First-principles data

Within HSE06 hybrid DFT, Ga2AlBN4 [Cm, No. 8] (at a pressure of 3 GPa) is found to have a calculated smallest direct gap of 3.060 eV. Within HSE06 hybrid DFT, Bi2TiFeO6 [Amm2, No. 38] is found to have a calculated band gap of 1.87 eV. Within DFT (PBEsol), GaAl5P3As3 [P3m1, No. 156] is found to have a calculated smallest direct gap of 1.451 eV. Within EAM (force field), Ta2CoCu [P4/mmm, No. 123] (remark: doubtful: it relaxed to a cell whose proportions differ from the given one's by over 8%) is found to have a bulk modulus of 134 GPa. RbLiGe2Cl6 [P4/mmm] (at 3 GPa) was studied in PW91, where its hole mass (harmonic mean over directions) equals 0.035 m_e. metallic rhodium [P6_3/mmc, No. 194] was studied in r2SCAN meta-GGA, where its volume equals 13.8 Å³/atom. As measured, Rh (Fm-3m) has a volume of 13.75 Å³/atom (diffraction). Within r2SCAN meta-GGA, α-Ti3C2Si is found to have a volume of 12.0 Å³/atom. As measured, it has a volume of 11.96 Å³/atom (diffraction). Within DFT-LDA, Ta2CrC2 [R-3m, No. 166] is found to have a density of states at the Fermi level of 0.613 states/eV per atom, a spin polarisation near the Fermi level of 63.81 % and a largest spin moment on one atom of 1.332 μB. Al4AsSb3 [I-42m] (-1.2% biaxial strain in the (001) plane) was studied in DFT (PBEsol), where its strain normal to the (001) plane equals 1.204 %. Within HSE06 hybrid DFT, ordered W0.5Mo0.5Se3 [Pmma, No. 51] is found to have a calculated band gap of 0.00 eV. Within DFT-LDA, Cr2In [I4/mmm, No. 139] ([100]–[001] shear strain: +1.8%) is found to have a density of states within about 0.2 eV of the Fermi level of 0.929 states/eV per atom, a mean Fermi velocity of 2.806 10⁵ m/s, an energy relative to the unstrained cell of 1.342 meV/atom and a shear stress of 1.723 GPa. Within HSE06 hybrid DFT, Mg3Se2Te [P3m1, No. 156] (-0.75% equibiaxial strain in (0001)) is found to have a calculated smallest direct gap of 2.521 eV. Al4C2Ge [R3m, No. 160] (at a pressure of 12 GPa) was studied in DFT-LDA, where its change in volume equals -10.06 %. anatase hafnium dioxide was studied in MS2 (remark: doubtful: it includes the strain energy of another functional's geometry), where its energy relative to the fluorite structure equals -50.30 meV/atom. Within WC, ditantalum boride [P-3m1, No. 164] is found to have a density of states within about 0.2 eV of the Fermi level of 0.702 states/eV per atom and a mean Fermi velocity of 4.027 10⁵ m/s. Within DFT (PBE), CaAl2HfO6 [Imm2, No. 44] is found to have a hole mass (harmonic mean over directions) of 1.181 m_e. Within r2SCAN meta-GGA, ZrTaNbN3 [Imm2, No. 44] is found to have a lattice constant a of 3.147 Å, a lattice constant b of 4.438 Å, a lattice constant c of 9.616 Å, a density of 10.07 g/cm³, a mean distance to the nearest neighbour of 2.199 Å and a shortest distance from N to its first shell of neighbours of 2.157 Å. Within rigid-ion Morse (force field), MgZn2O3 [Imm2, No. 44] ([001] axis strained by +2.4%, remaining dimensions unchanged) is found to have an energy relative to the unstrained cell of 3.298 meV/atom and a uniaxial stress, positive in tension of 3.703 GPa. Within r2SCAN meta-GGA, CdZn3S2Se2 [R3m] (+2.4% biaxial strain in the (11-20) plane) is found to have a strain normal to the (11-20) plane of -1.803 %. Within MACE-MPA-0 (machine-learned potential), Au12Sn3Sb [Pmm2, No. 25] is found to have a formation energy of -0.03 eV/atom. A two-dimensional (2D) nanosheet of SnTeSe was studied in HSEsol (remark: doubtful: the step to a band edge, which was taken from another method's bands, may not hold here), where its calculated band gap equals 0.00 eV. stannite CuZn2GaSe4 [I-42m] was studied in DFT-LDA, where its volume equals 21.4 Å³/atom. InGa4AlP6 [R3] (-1% biaxial strain in the (0001) plane) was studied in DFT (PBEsol), where its lattice constant a equals 6.666 Å, its lattice constant c equals 19.31 Å, its density equals 4.067 g/cm³, its mean distance to the nearest neighbour equals 2.355 Å, its shortest distance from Ga to its first shell of neighbours equals 2.327 Å and its longest distance from Ga to its first shell of neighbours equals 2.386 Å. Within r2SCAN meta-GGA, In4Ga2P3As3 [Cm] (+1.8% shear strain between [001] and [010]) is found to have an energy relative to the unstrained cell of 0.623 meV/atom and a shear stress of 0.442 GPa. Within DFT (PBEsol), carborundum [P3m1, No. 156] is found to have a calculated band gap of 1.80 eV. As measured, SiC (phase not stated) has a band gap of 2.3 eV (298 K, one of two polymorphs). ZrWS4 [P-6m2, No. 187] was studied in PBE+D3(BJ), where its volume equals 19.3 Å³/atom. Within HSE06 hybrid DFT, Rb4SnPtBr12 [P-3m1] is found to have a calculated smallest direct gap of 2.439 eV. Within DFT (PBEsol), SrYPt4C4 [F222, No. 22] is found to have a mean distance to the nearest neighbour of 2.227 Å, a lattice constant a of 5.085 Å, a lattice constant b of 9.726 Å, a lattice constant c of 11.32 Å and a mean distance from the Pt site to its 4 nearest neighbours of 2.119 Å. KLiTaNbO6 [C2, No. 5] (at the lattice parameters of LiAgTaNbO6) was studied in HSE06@PBE, where its calculated band gap equals 5.77 eV. AlB3N4 [P-6m2, No. 187] was studied in r2SCAN meta-GGA, where its density of states within about 0.4 eV of the Fermi level equals 0.100 states/eV per atom. Within DFT (PBE), BiSn [Fm-3m, No. 225] (+2% axial strain in the [110] direction) is found to have a density of 8.388 g/cm³, a mean distance to the nearest neighbour of 3.188 Å, a shortest distance from Sn to its first shell of neighbours of 3.188 Å, a longest distance from Sn to its first shell of neighbours of 3.191 Å and a mean transverse strain of -0.801 %. MnCoB8 [P2/m, No. 10] (+1.5% equibiaxial strain in (001)) was studied in DFT (PBE), where its longest distance from Mn to its first shell of neighbours equals 2.297 Å and its strain normal to the (001) plane equals -0.612 %.